First-principles data

| crystal | symmetry | system | measured | theory | remark | computed minimum direct band gap [eV] |
|---|---|---|---|---|---|---|
| lead dibromide (PbBr2) | P63mc | - | PbBr2 (Pnma): band gap = 4.1 eV (8 K, two-photon excitation spectroscopy) | HSE06@PBE | - | 3.326 |
| chalcopyrite zinc tin diphosphide | - | (110) surface, thickness t = 6.0 Å | bulk ZnSnP2 (I-42d): band gap = 1.66 eV | HSE06@PBE | - | 1.017 |
| γ-aluminium hydride | - | - | AlH3 (R-3c): optical gap = 3.72 eV (powder, UV-vis diffuse reflectance absorption edge) | HSE06+D3(BJ) | - | 4.489 |
| yttrium monoaluminate (YAlO3) | - | slab cut parallel to the (11-20) plane, ca. 8 Å thick, in the ordered crystal's own setting | - | HSE06@PBE | - | 5.662 |
| tungstenite (tungsten disulphide) | P63/mmc | 2D slab, 1 layer thick | bulk WS2 (P63/mmc): smallest direct gap = 1.97 eV (spectroscopic ellipsometry) | LDA (VWN) | - | 1.823 |
| InGaSe2 | C2/m | - | - | PBE | - | 0.839 |
| BSbO4 | I-4 | (100) surface, thickness t = 7.2 Å | - | HSE06@PBE | - | 4.915 |
| chalcopyrite copper aluminum sulfide | - | - | band gap = 3.5 eV (optical absorption and thermoreflectance) | LDA | - | 1.634 |
| ordered Sc0.5Al0.5N | Pmmn | (010) surface, thickness t = 4.4 Å | - | LDA | - | 1.432 |
| 3R-molybdenum(IV) sulfide | R3m | - | - | LDA | - | 1.834 |
| NaLiSe (sodium lithium selenide) | F-43m | (110) surface, thickness t = 18.4 Å | - | PBE | doubtful: the cells may differ in a second way, such as a distortion that only some of them made, so their differences needn't come from the stated change | 2.288 |
| beta-GaSe | P63/mmc | sheet, 2 layers | bulk GaSe (P63/mmc): smallest direct gap = 1.97 eV (powder, diffuse reflectance) | HSE06@PBE | - | 2.388 |
| disilicon dinitride oxide (Si2N2O) | - | slab cut parallel to the (110) plane, roughly 14 Å in thickness, outermost N sites occupied by P | - | HSE06@PBE | - | 2.959 |
| strontium hafnium oxide (SrHfO3) | Pnma | (100) surface, thickness t = 5.8 Å | SrHfO3 (Pnma): band gap = 6.1 eV (film, spectroscopic ellipsometry) | vdW-DF-C09 | - | 3.385 |
| reidite (zirconium orthosilicate) | I41/a | (001) surface, thickness t = 10.6 Å | - | HSE06@PBE | - | 6.214 |
| Ga3AlN4 | Cm | - | Ga3AlN4 (alloy, P63mc): band gap = 3.95 eV (film, 106 nm, 300 K, spectroscopic ellipsometry) | HSE06@PBE | - | 3.735 |
| ordered Ge0.8Si0.2 | C2/m | (100) surface, 17.1 Å film with H-terminated surfaces | Ge0.8Si0.2 (hexagonal (lonsdaleite, 2H) random alloy, P63/mmc): band gap = 0.57 eV (nanostructure, 4 K, photoluminescence) | PBE | doubtful: the cell's symmetry or starting geometry may have kept it from a lower structure | 0.917 |
| beta-trisilicon tetranitride | - | (0001) surface, thickness t = 7.3 Å | bulk Si3N4 (c (cubic), Fd-3m): band gap = 4.8 eV | PBE0@PBE | - | 4.014 |
| PbCdSSe | R3m | (11-20) surface, 6.1 Å film | - | HSE06@PBE | - | 2.719 |
| anatase TiO2 | I41/amd | - | smallest direct gap = 3.5 eV (anatase) | HSEsol | - | 3.880 |
| Li4PH | I41/a | (001) surface, thickness t = 6.0 Å | - | r²SCAN | - | 2.008 |
| LiCuS (lithium copper sulfide) | P42/mmc | (101) surface, thickness t = 12.7 Å | - | HSE06+D4 | - | 2.167 |
| BiSbTe3 | P21/m | 2D slab, 1 layer thick | - | RPBE+D3(BJ) | - | 1.069 |
| ordered AlP0.5Sb0.5 | P3m1 | (11-20) surface, thickness t = 4.1 Å | - | HSE06@PBE | - | 2.494 |
| Bi2ScSbSe2Te4 | Pm | - | - | HSE06 | - | 1.135 |
| matlockite-type barium hydride chloride | - | - | - | PBE | - | 3.470 |
| SiGe | Pnma | (001) surface, 10.3 Å film, hydrogen-capped | - | HSEsol | - | 1.271 |
| BiSbSeTe2 | R3m | - | - | HSE06@PBE | doubtful: the gap is so narrow that the bands may be crossed or inverted | 0.044 |
| silicon dioxide (SiO2) | Cc | (010) surface, thickness t = 13.2 Å | bulk SiO2 (P42/mnm): optical gap = 8.75 eV (single crystal, 290 K, optical absorption threshold) | PBE0@PBE | - | 4.304 |
| SnPt2Se6 (tin platinum selenide) | C2/m | 2D slab, 2 monolayers | - | r2SCAN+rVV10 | - | 0.941 |
| caesium iodide (CsI) | - | slab cut parallel to the (110) plane, ≈10-Å-thick layer | - | PBEsol | - | 3.341 |
| rutile hafnium dioxide | P42/mnm | (001) surface, thickness t = 8.1 Å | bulk HfO2 (phase not stated): smallest direct gap = 5.9 eV | HSE06@PBE | - | 4.805 |